WPt2Ni, (100)-oriented film, t_film ≈ 10 Å, surface ∥ parent {110}_tet, Pd replacing the outermost Ni | hybrid DFT (HSE06) | calculated band gap 0.0 eV
Bi2I5Br in P1 | HISS | calculated band gap 3.3 eV
Ta4Ga2N in Pbam, No. 55 | rev-vdW-DF2 | calculated band gap 0.0 eV
ordered Ag3In0.5Al0.5 (11-20) surface in R-3, No. 148, d_slab = 11.5 Å | hybrid DFT (HSE06) | calculated band gap 0.0 eV
Mg6InBi5 in P-1 | vdW-DF-cx | calculated band gap 0.0 eV
CaMoO4 (1 1 0) surface in I41/amd, No. 141, d_slab = 5.2 Å | hybrid DFT (HSE06) | calculated band gap 5.6 eV; vs experiment: bulk CaMoO4 (tetragonal scheelite, I41/a): band gap 3.79 eV (powder, UV-vis diffuse reflectance)
Ti8ZnSb2 (1 0 0) surface in C2/m, No. 12, d_slab = 13.5 Å | DFT-PBEsol | calculated band gap 0.0 eV
CaSnS2 in P4/nmm, No. 129 | hybrid DFT (HSE06) | calculated band gap 0.9 eV
MnNiSe2 in P-3m1, No. 164 | r2SCAN+rVV10 | calculated band gap 0.0 eV
RuPt in P4/mmm, (110) surface, 5.7 Å film | vdW-DF-cx | calculated band gap 0.0 eV
C40 TaSi2 in P6422 | SCAN | calculated band gap 0.0 eV; vs experiment: band gap 0 eV (a metal, no gap)
Ti2FeIr in Fm-3m, (110) surface, 8.5 Å film | DFT (r2SCAN) (remark: doubtful) | calculated band gap 0.0 eV
HBiSe2O6 in Cc, No. 9, isolated sheet, number of layers: 2 | HSE06+D3 | calculated band gap 4.8 eV
GdCr2Si2 in I4/mmm, (100) surface, 3.8 Å film | PBEsol+SOC | calculated band gap 0.0 eV
CoPt2Ni2Si4 in P3m1, (11-20) surface, 7.8 Å film | r2SCAN+rVV10 | calculated band gap 0.0 eV
Sn8As6SeS in Immm, No. 71 | DFT (LDA) | calculated band gap 0.0 eV
ordered GaSe0.75S0.25 in Cm, No. 8, isolated sheet, 1-layer-thick film | HSE06@PBE | calculated band gap 3.0 eV
Cd2Hg3Se2Te3 in Cm, No. 8 | DFT-PBEsol | calculated band gap 0.0 eV
ordered Hf0.75Ti0.25O2 in Immm, No. 71 | PBE0 | calculated band gap 5.1 eV
Cs2GeF2Br4 in I4/mmm, No. 139 | DD-RSH-CAM | calculated band gap 5.5 eV
Ta4Pt4Si3Ge in Pm | HISS+SOC | calculated band gap 0.0 eV
TiRhCoSn in F-43m, (110) surface, 6.5 Å film | PBEsol+DMFT (remark: not the ground state) | calculated band gap 0.0 eV
Sc5GeS4, (110)-oriented film, t_film ≈ 12 Å, surface ∥ parent {210}_cubic | HSEsol+SOC | calculated band gap 0.0 eV
RbKCdO2 (1 1 0) surface in I4mm, No. 107, d_slab = 11.3 Å | DFT (LDA) | calculated band gap 1.6 eV